Computed values

GGA-PBE predicts that HfTiGe2O8 (space group No. 71) (remark: doubtful) has a static dielectric constant of 40.
RPBE gives Co2HfSi2(100) (space group No. 139) (7.4 Å film) a theoretical electronic band gap of 0.0 eV.
PBE+D3 predicts that a two-dimensional structure of GaTeCl (space group No. 58) (1 layer) has a harmonic mean of the directional hole effective masses of 0.297 m_0.
HSE06@PBE predicts that the (110) surface of diamond cubic Si (space group Fd-3m) (9.6 Å film, hydrogen-capped) has a theoretical electronic band gap of 1.7 eV. Measurements on bulk Si (diamond cubic, Fd-3m) find a band gap of 1.17 eV (0 K, literature experimental gap versus temperature).
HSE gives rock-salt YN (space group Fm-3m) a theoretical electronic band gap of 1.1 eV. In experiments on it, the band gap is 1.5 eV.
r²SCAN predicts that TaWGe2Si2(010) (space group No. 38) (7.0 Å film) has a work function Φ of 4.3 eV.
PET-OMat-S (machine-learned potential) gives K3BrI2(10-10) (space group No. 164) (4.3 Å film) a surface energy γ of 0.2 J/m².
DFT-LDA predicts that Fe3Sn(110) (space group No. 225) (6.3 Å film) (remark: doubtful: it includes the strain energy of another functional's geometry) has a surface energy γ of 2.1 J/m².
GGA-PBE predicts that Ti5CN4 (space group Immm) has a formation energy per atom of -1.6 eV/atom.
HSEsol gives bismuth antimonide(010) (space group No. 11) (6.7 Å film) an electron affinity (EA) of 4.4 eV.
r²SCAN gives a sheet of CrSiTe3 an E_vac − E_VBM of 5.3 eV.
HSE06+D4 gives SrCaSbI(110) (space group No. 123) (9.9 Å film) an electron affinity (EA) of 2.8 eV.